Calculated properties

ReCr2O6 in P42/mnm
functional: PBEsol+U
largest atomic spin magnetic moment: 2.924 Bohr magnetons
experiment: ordered moment = 1.63 μB (for Cr, 2 K, neutron powder diffraction)

PtS in P42/mmc, V substituting for Pt, 1 in 16
functional: TASK
largest atomic spin magnetic moment: 2.663 Bohr magnetons